Pt2RhAl in P4/mmm, no. 123 by r2SCAN-L => formation energy -0.59 eV per atom
KBTiO4 in I-4, no. 82 by PET-OMat-S (machine-learned potential) (remark: doubtful: the cell is unstable against strain in DFT) => shear modulus (Hill average) 23.81 GPa, Young's modulus (Hill average) 62.41 GPa, elastic constant C11 116.3 GPa, elastic constant C12 11.62 GPa, elastic constant C13 32.83 GPa, elastic constant C33 107.8 GPa
BaCaZnCd in F-43m, no. 216, on the lattice of BaCaZnIn by DFT-PBEsol => calculated band gap 0.00 eV
Pb2SnSSe2 in P-3m1, -2% biaxial strain in the (10-10) plane by DFT-PBEsol => energy relative to the unstrained cell 5.976 meV/atom, mean in-plane stress, positive in tension -1.818 GPa
NaLi2BiI6 in R3, no. 146 by DFT-r2SCAN => formation energy -1.18 eV per atom
CuPdIn in C2/m, no. 12 by DFT-r2SCAN => density of states within about 0.2 eV of the Fermi level 0.367 states/eV per atom, Drude plasma energy (mean over directions) 7.540 eV, resistivity times mean free path, ρλ (mean over directions) 8.578 10⁻¹⁶ Ω m²
Hf2CoCuGe2 in P3m1, no. 156 by r2SCAN-L => density of states within about 0.2 eV of the Fermi level 0.248 states/eV per atom
MgLuAu2Zn2 in P-3m1 by revTPSS => volume 17.1 Å³ per atom
IrRh3Cu in Cm, no. 8 by r2SCAN+D3(BJ) => density of states within about 0.4 eV of the Fermi level 1.081 states/eV per atom
Ti3SnO8 in Immm, no. 71 by DFT-r2SCAN => formation energy -2.93 eV per atom
TiNbZn4 in F-43m, no. 216 by DFT-PBEsol => density of states within about 0.2 eV of the Fermi level 1.099 states/eV per atom
GaAl3N3P in Amm2, no. 38 by PET-OMat-S (machine-learned potential) => shear modulus (Hill average) 77.31 GPa, Young's modulus (Hill average) 195.5 GPa, Poisson's ratio (Hill average) 0.265, Vickers hardness (empirical estimate) 11.67 GPa, longitudinal speed of sound in a polycrystal 8.229 km/s, transverse speed of sound in a polycrystal 4.655 km/s
CdCN2 in R-3m, +0.8% biaxial strain in the (11-20) plane by DFT-HSE06 => volume 13.5 Å³ per atom; vs measured: unstrained CdCN2 (R-3m): volume 13.10 Å³/atom (diffraction)
Sc2Te3 in P21/m by mTASK => hole mass (harmonic mean over directions) 0.281 m_e
Sc2S2Te in P-3m1, no. 164 by DFT-r2SCAN => electron effective mass 0.83 electron masses
B4N2AsP in Pm, no. 6, at 4.5 GPa by DFT-HSE06 => volume 8.8 Å³ per atom
InAl2P2Sb in Imm2 by DFT-PBEsol => formation energy -0.29 eV per atom
ScAu5 in F-43m, no. 216, on the lattice of YAu5 by MS1 => density of states within about 0.2 eV of the Fermi level 0.556 states/eV per atom
Ba3FeBi2O9 in P-3m1 by DFT-r2SCAN (remark: without LO-TO splitting) => highest zone-center phonon 565 cm⁻¹
InGa2SbAs4 in Pmm2, on the lattice of InGa2AlAs4 by DFT-r2SCAN => mean distance to the nearest neighbour 2.467 Å, mean distance from the Sb site to its 4 nearest neighbours 2.695 Å
ScZnInO4 in Imma, no. 74 by DFT (LDA) (remark: doubtful: it includes the strain energy of another functional's geometry) => formation energy -2.54 eV per atom
Cs2TiF4Cl2 in C2/m, at 1 GPa by DFT-PBEsol => volume 21.8 Å³ per atom
Ru2NiAl3 in P-3m1, no. 164, at 7.5 GPa by optB88-vdW => density of states within about 0.2 eV of the Fermi level 0.228 states/eV per atom
TiNb5In2 in I4/mmm by DFT-PBEsol => elastic constant C33 187.0 GPa, elastic constant C44 73.64 GPa, Poisson's ratio (Hill average) 0.321, longitudinal speed of sound in a polycrystal 5.213 km/s, transverse speed of sound in a polycrystal 2.675 km/s, elastic Debye temperature 339.5 K